- Pd2Pt6Zr [Imm2]: r²SCAN density 17.43 g cm⁻³, ⟨dNN⟩ 2.790 Å, a 3.937 Å, b lattice parameter 8.445 Å, c 8.451 Å, average of the 12 shortest interatomic distances from the Zr site 2.797 Å
- CsUAgS3 [Cmcm]: PBEsol total magnetic moment per atom 0.33 μB per atom
- SiO2 [Ia-3d], -0.75% biaxial strain in the (111) plane: PBEsol average volume per atom 17.2 Å3/atom [measured: unstrained SiO2 (P3221): volume 12.55 Å³/atom (diffraction)]
- C18H16N4O2 [P-1]: r2SCAN+D3(BJ) (remark: doubtful) b lattice parameter 7.116 Å [measured: a = 5.416, b = 7.29, c = 10.426 Å (single crystal, 293 K, single-crystal X-ray diffraction, on the paper's own axes)]
- WAg [Pm-3m], at 3 GPa: MACE-MPA-0 (machine-learned potential) average volume per atom 16.5 Å3/atom
- Ti3HfCN3 [P4/mmm]: PBEsol frequency of the lowest Γ-point optical mode (negative values denote imaginary frequencies) 201.3 cm-1
- La3RuPb [Pm-3m]: vdW-DF-cx average volume per atom 31.9 Å3/atom
- wurtzite-stannite MgCu2SiSe4, -0.5% uniaxial strain along [010]: PBEsol orientationally averaged effective hole mass (harmonic average) 0.379 m0, strain energy per atom 0.116 meV/atom, σ (uniaxial, tension positive) -0.317 GPa
- Hf2MnIr2NiAl2 [P-4m2]: PBEsol+DMFT max. long-lived d moment (PM state) 0.633 Bohr magnetons, maximum short-time (τ = 0) d-shell moment 1.935 Bohr magnetons, quasi-particle mass in units of the bare band mass 1.399
- Mg2HfGeO6 [R3], +1.2% uniaxial strain along [0001]: PET-MAD-S 1.6+D3(BJ) (machine-learned potential) average volume per atom 10.5 Å3/atom
- CoPd2PtS6 [R-3]: MACE-MPA-0 (machine-learned potential) average volume per atom 18.0 Å3/atom
- MnAu3Al [P21/m]: SevenNet-0 (machine-learned potential) G_VRH 11.60 GPa, Hill-averaged Young's modulus 33.75 GPa, VRH Poisson's ratio 0.454, polycrystalline P-wave velocity 3.225 km/s, polycrystalline shear wave velocity 0.932 km/s, Debye temperature from elastic constants 123.7 K
- VHg [R-3m]: PBEsol (remark: not the ground state) density of states within about 0.2 eV of the Fermi energy 1.172 states/eV per atom, ⟨vF⟩ 2.750 10⁵ m/s, spin polarisation near the Fermi level 9.22 %, highest spin moment of any atom 0.437 Bohr magnetons, total energy with respect to the P21/m structure 201.5 meV/atom
- Sc2Fe9Ga [P4/mmm]: PET-OMat-S (machine-learned potential) formation energy 0.02 eV per atom
- Ti2RuPt3Si4 [P-4m2], at 15 GPa: PBEsol density of states within about 0.2 eV of the Fermi energy 0.384 states/eV per atom
- LaSe5 [Cmcm]: v2-sregTM calculated bandgap 0.00 eV